DFT results

HSE06@PBE run on (110)-oriented tetragonal HfSnO4 surface [I41md, #109], 4.8 Å thin film finished: E_vac − E_CBM = 4.96 eV
PBE+D3(BJ) run on (11-20)-oriented rhombohedral Cd2AsCl surface [R3m, #160], 6.6 Å thin film finished: E_vac − E_CBM = 3.81 eV
LAK run on (001)-oriented tetragonal lithium nitride hydride surface [I41/a, #88], 4.9 Å thin film finished: E_vac − E_CBM = 1.48 eV
HSE06@PBE run on (110)-oriented zincblende gallium monophosphide surface [F-43m, #216], 7.8 Å thin film finished: E_vac − E_CBM = 3.86 eV [measured: electron affinity = 3.74 eV ((110) face, photoemission ionisation energy less the band gap)]
HSE06@PBE run on rock-salt BaSe [Fm-3m], (001) surface, 13.1 Å film finished: E_vac − E_CBM = 2.11 eV [measured: BaSe (cubic, Fm-3m): electron affinity = 0.95 eV (298 K)]
DFT-r2SCAN run on In3Se2S, 2D sheet finished: E_vac − E_CBM = 4.14 eV
DFT-PBEsol run on (010)-oriented orthorhombic digold trioxide surface [Fdd2, #43], 12.8 Å thin film finished: E_vac − E_CBM = 6.38 eV
optB88-vdW run on (11-20)-oriented rhombohedral Ga2NP surface [R3m, #160], 7.1 Å thin film finished: E_vac − E_CBM = 4.64 eV
DFT-PBEsol run on Zn2SSe [Cm], (010) surface, 9.7 Å film finished: E_vac − E_CBM = 3.75 eV
HSE06@PBE run on carbon dioxide, (0001) slab, about 8 Å thick, with selenium in place of the outermost oxygen finished: E_vac − E_CBM = 3.03 eV
DFT-HSE06 run on MgCdZn2S4 [P3m1], (11-20) surface, 9.8 Å film finished: E_vac − E_CBM = 3.28 eV
rev-vdW-DF2 run on CdI2-type hafnium(IV) sulfide, 2D sheet, 3-layer stack finished: E_vac − E_CBM = 5.38 eV
DFT-PBE run on LaYO3 [P-3m1], (11-20) surface, 5.6 Å film (remark: doubtful: the cell's symmetry or starting geometry may have kept it from a lower structure) finished: E_vac − E_CBM = 1.38 eV
HSEsol run on zinc-blende CdSe [F-43m], (110) surface, 11.0 Å film finished: E_vac − E_CBM = 4.33 eV [measured: CdSe (hexagonal, P63mc): electron affinity = 4.95 eV]
DFT-PBE run on (100)-oriented monoclinic Sb2BiBrI2 surface [P21, #4], 8.7 Å thin film finished: E_vac − E_CBM = 4.18 eV
HSEsol run on ordered Sb2Se2.5S0.5, 2D sheet finished: E_vac − E_CBM = 4.56 eV
HSE06@PBE run on (100)-oriented orthorhombic lithium metagermanate surface [Cmc21, #36], 14.5 Å thin film finished: E_vac − E_CBM = 1.86 eV
HSE06@PBE run on Ga6Se5S, 2D sheet (remark: doubtful) finished: E_vac − E_CBM = 3.44 eV
DFT-PBE run on (110)-oriented cubic aluminium antimonide surface [F-43m, #216], 15.4 Å thin film finished: E_vac − E_CBM = 4.22 eV [measured: electron affinity = 3.6 eV (single crystal, (110) face, 300 K)]
DFT-PBE run on (110)-oriented tetragonal Pb3SnSeTe3 surface [P4/mmm, #123], 9.7 Å thin film finished: E_vac − E_CBM = 3.93 eV
DFT-HSE06 run on (11-20)-oriented trigonal CsRb3IrCuC4 surface [P3m1, #156], 5.5 Å thin film finished: E_vac − E_CBM = 0.91 eV
DFT (LDA) run on (100)-oriented orthorhombic LiP5 surface [Pna21, #33], 15.7 Å thin film finished: E_vac − E_CBM = 4.05 eV
revPBE run on trigonal cobalt dichloride [P-3m1, #164], 2D sheet, 2-layer stack finished: E_vac − E_CBM = 5.36 eV
r²SCAN+rVV10 run on rhombohedral SnSb2S2Te2 [R3m, #160], 2D sheet, 1 monolayer (remark: doubtful) finished: E_vac − E_CBM = 4.79 eV